According to LDA, AuPd2AgSn2 in P3m1 (on the lattice of AuPd2NiSn2) has a density of states within about 0.2 eV of the Fermi energy of 0.313 states/eV per atom. At the LDA level, cubic PtLi₇ intermetallic in Fm3̄m (remark: doubtful: the k-mesh, or the interpolation on it, may be too coarse) shows a density of states within about 0.2 eV of the Fermi energy of 0.339 states/eV per atom. According to MEAM (force field), tetragonal MnNi₃Co intermetallic in I4mm has a stiffness matrix element C11 of 75.52 GPa, a stiffness matrix element C12 of 258.7 GPa, a stiffness matrix element C13 of 160.6 GPa, a stiffness matrix element C33 of 241.5 GPa and a stiffness matrix element C44 of 92.66 GPa. At the AM05 level, tetragonal RbLiHgTe₂ (rubidium lithium mercury telluride) in I4̄m2 shows a θD from elastic constants of 143.2 K. According to r2SCAN, hexagonal ZrS (zirconium sulfide) in P6̄2m has a ρ of 5.161 g/cm^3, a ⟨dNN⟩ of 2.515 Å, a lattice parameter a of 6.336 Å, a unit-cell edge length c of 3.422 Å and an average nearest-neighbor distance at the 5-coordinate S site of 2.574 Å. At the HSE12 level, rhombohedral MgPb₃S₃Se in R3m shows a theoretical lowest direct bandgap of 1.311 eV. At the PET-MAD-S 1.6 (machine-learned potential) level, monoclinic Sr₄BiBr₅ (strontium bismuth bromide) in C2/m shows a bulk modulus of 15 GPa. According to HSE06+BSE, hexagonal LaSeH in P6̄m2 has a 589 nm reflectivity of 25.29 % and a real refractive index (589 nm) of 3.023. According to PBEsol, tetragonal Hg₂SnS₂Te in I4/mmm (3 GPa) has a density of states within about 0.2 eV of the Fermi energy of 0.296 states/eV per atom. According to HSE06+D3(BJ), triclinic C₄H₁₀O in P1 (6 GPa) has a V/N of 5.9 Å^3/atom. Measurements on C4H10O (P1) at ambient pressure find a volume of 7.99 Å³/atom (110 K, diffraction). According to Stillinger-Weber (force field), trigonal Hg₅ZnSTe₅ in P3m1 has a stiffness matrix element C44 of 14.03 GPa, a VRH Poisson's ratio of 0.346, a polycrystalline P-wave velocity of 2.998 km s⁻¹, a vt (polycrystal) of 1.453 km s⁻¹ and a θD from elastic constants of 154.5 K. At the r2SCAN+D3(BJ) level, C18H14O2S2 in P-1 shows a lattice parameter a of 3.808 Å, a unit-cell parameter b of 9.832 Å, a unit-cell edge length c of 10.66 Å, a ρ of 1.476 g/cm^3, a ⟨dNN⟩ of 1.166 Å and a shortest S–X distance (X in the first shell) of 1.725 Å. At the r2SCAN+D3(BJ) level, triclinic C₄H₄BI₃N₂ in P1̄ (remark: doubtful) shows an electron band mass of 3.47 m_e. At the mBEEF level, monoclinic Ge₂RhSe₂Te₂ in C2/m shows a density of states within about 0.2 eV of the Fermi energy of 0.361 states/eV per atom. According to MACE-MPA-0+D3(BJ) (machine-learned potential), tetragonal ScAl₂Ga₂N₅ (scandium aluminum gallium nitride) in I4̄m2 (+0.5% biaxial strain parallel to (001)) has a V/N of 11.6 Å^3/atom. At the rev-vdW-DF2 level, trigonal Sn₃S₄Te₂ in P3m1 (fixed Zr₃S₄Te₂ cell) shows a density of states within about 0.2 eV of the Fermi energy of 0.391 states/eV per atom.